Simulation summary

intermetallic Ag7Pb (Fm-3m) | mBEEF | volume per atom 18.7 Å³/atom
Pb4Fe3O8Cl (P4/mmm) | MACE-MPA-0 (machine-learned potential) | volume per atom 15.7 Å³/atom [expt.: Pb4Fe3O8Cl (P4mm): volume 14.70 Å³/atom (diffraction)]
intermetallic Hf4MnFe3 (P4/mmm), P = 4 GPa | r2SCAN | volume per atom 15.0 Å³/atom
ZrTi4Se10 (P-3m1), at 3 GPa | rVV10 | volume per atom 21.6 Å³/atom